First-principles data

[PBE] AlSbO4 in No. 152, P = 3 GPa: calculated electronic band gap = 2.58 eV
[LDA] Co4NbTi in No. 216, +3.6% biaxial strain parallel to (111), zero out-of-plane strain: calculated electronic band gap = 0.00 eV
[PBE] rhombohedral Ni7La2, +2% biaxial strain parallel to (0001), zero out-of-plane strain: calculated electronic band gap = 0.00 eV
[HSE06@PBE] ZrPtS4 in C2/m: calculated electronic band gap = 1.61 eV
[PBE0@PBE] PbCl2, 2D form: calculated electronic band gap = 4.73 eV
[r2SCAN] Ru6ThLaB4 in No. 191, biaxially strained by -3% in the (10-10) plane: calculated electronic band gap = 0.00 eV
[PBE+D3] CdZnSeTe in P3m1, +1.6% uniaxial strain along [11-20]: calculated electronic band gap = 0.62 eV
[B3LYP] SnTiHf2O8 in No. 71: calculated electronic band gap = 3.81 eV
[WC] cubic double perovskite OsCaBa2O6, P = 3 GPa: calculated electronic band gap = 0.00 eV
[LDA] GaAg2LuO4 in No. 1: calculated electronic band gap = 1.05 eV
[SCAN] TiTa2C3 in No. 12, -4.5% [100] uniaxial strain: calculated electronic band gap = 0.00 eV
[r2SCAN] TiSiO4 in P2, +2.25% uniaxial strain along [010], other dimensions held: calculated electronic band gap = 4.43 eV
[PBEsol] Ba2CeSnO6 in P4/mmm: calculated electronic band gap = 2.26 eV
[rVV10] NiI2 in C2/m, -1.6% uniaxial strain along [100]: calculated electronic band gap = 0.17 eV [expt.: unstrained NiI2 (C2/m): band gap 1.58 eV (7 K, photocurrent spectroscopy)]
[HSE06@PBE] ZrOS in No. 115: calculated electronic band gap = 2.86 eV
[HSE06@PBE] ordered In0.5Ga0.5P in No. 156, biaxially strained by -0.8% in the (0001) plane: calculated electronic band gap = 1.48 eV [expt.: unstrained In0.5Ga0.5P (phase not stated): band gap 1.8 eV]
[LAK] AlSb: calculated electronic band gap = 1.70 eV [expt.: band gap 1.6 eV (sphalerite, 298 K)]
[r2SCAN] K3Cd2Cl7 in I4/mmm, -2.25% biaxial strain in the (100) plane: calculated electronic band gap = 3.12 eV
[PBEsol] NbTaO5 in No. 10, shear strain of +2.25% between the [010] and [100] directions (remark: doubtful: the cells may differ in a second way, such as a distortion that only some of them made, so their differences needn't come from the stated change): calculated electronic band gap = 1.95 eV
[GW (G₀W₀@PBEsol)] cubic BaTiO3 in Pm-3m: calculated electronic band gap = 3.18 eV [expt.: band gap 3.41 eV (thermal gap from high-temperature equilibrium conductivity (above 600 C), conductivity minimum vs PO2)]
[GW (G₀W₀@PBEsol)] Al3AsSb2 in Imm2, +2.4% biaxial strain in the (001) plane: calculated electronic band gap = 1.39 eV
[WC] zinc-blende ZnS in No. 216, -3.6% biaxial strain parallel to (001), zero out-of-plane strain: calculated electronic band gap = 2.32 eV [expt.: unstrained ZnS (sphalerite, F-43m): band gap 3.7 eV (0 K)]
[PBEsol] La4CuGaO8 in C2/m: calculated electronic band gap = 0.37 eV
[PBE] AuNi4In3 in P-6m2: calculated electronic band gap = 0.00 eV
[GW (G₀W₀@PBE)] ordered Ga0.5Al0.5N in No. 156, -2.25% [0001] uniaxial strain: calculated electronic band gap = 4.18 eV
[PBE] Co3Te4 in Fd-3m, +2% biaxial strain in the (001) plane: calculated electronic band gap = 0.00 eV
[AM05] Ni3Fe2Mn in No. 10, biaxially strained by -2.25% in the (001) plane: calculated electronic band gap = 0.00 eV
[PBE] VTaO4 in No. 65, spin-paired calculation: calculated electronic band gap = 0.00 eV
[HSE06@PBE] matlockite (PbFCl): calculated electronic band gap = 4.45 eV [expt.: band gap 5.2 eV (single crystal, reflection spectroscopy)]
[TPSS] B3N2P in No. 156: calculated electronic band gap = 0.00 eV
[HSE06] ordered In0.5Al0.5P in No. 115: calculated electronic band gap = 2.35 eV [expt.: In0.5Al0.5P (alloy, F-43m): smallest direct gap 2.61 eV (film, 6e+17 carriers per cm³, p-type cladding layer in laser structure, photoreflectance)]
[GFN1-xTB (tight binding)] ordered Si0.5Ge0.5 in No. 119, biaxially strained by -2.4% in the (001) plane (remark: doubtful: the gap is so narrow that the bands may be crossed or inverted): calculated electronic band gap = 0.10 eV [expt.: Si0.5Ge0.5 (alloy, amorphous): optical gap 1.43 eV (film, hydrogenated a-Si,Ge:H, about 50 at.% Ge, magnetron sputtered, Tauc plot)]